{"compound": "Ba3Lu4O9", "space_group": "R32", "method": "r²SCAN", "volume [Å³/atom]": 16.3, "observed": "Ba3Lu4O9 (R3): volume = 16.24 Å³/atom (diffraction)"}
{"compound": "KPt4Ge2", "space_group": "I4_1/amd", "method": "r²SCAN", "density [g/cm³]": 12.53, "energy above competing phases [meV/atom]": 49, "cohesive energy [eV/atom]": 4.85, "states at Fermi level [per eV per atom]": 0.41}
{"compound": "Ti4RuSi3", "space_group": "I4/mcm", "method": "GGA-PBE", "formation energy [eV/atom]": -0.73}
{"compound": "Ta3ReRu2", "space_group": "P-3m1", "method": "GGA-PBE", "net magnetic moment [μB/atom]": 0.00}
{"compound": "RbCoF4", "space_group": "P2_1/c", "method": "r2SCAN+U", "density [g/cm³]": 4.08}
{"compound": "BaCuGa3N4", "space_group": "Cm", "method": "DD-r2SCANH with spin-orbit coupling", "excess of the least direct gap over the band gap by DD-r2SCANH [eV]": 0.04}
{"compound": "Nb2BN", "space_group": "Cmcm", "method": "GGA-PBE", "bulk modulus [GPa]": 285}
{"compound": "FeS", "space_group": "R32", "method": "r²SCAN", "theoretical band gap [eV]": 0.86, "observed": "FeS (P-62c): band gap = 0.1 eV (p-type)"}
{"compound": "Ba3Al2O5Cl2", "space_group": "I4/mmm", "method": "HSE", "theoretical least direct gap [eV]": 5.12}
{"compound": "rock-salt tantalum carbide", "system": "(100)-oriented surface", "method": "r²SCAN", "surface energy [J/m2]": 1.68, "observed": "TaC (phase not stated): mean surface energy = 1.29 J/m² (1373 K)"}
{"compound": "BaCuN", "space_group": "I4/mmm", "method": "r²SCAN", "net magnetic moment [μB/atom]": 0.00}
{"compound": "K4Li2Y3H10", "space_group": "I4mm", "method": "GGA-PBE", "formation energy [eV/atom]": -0.42}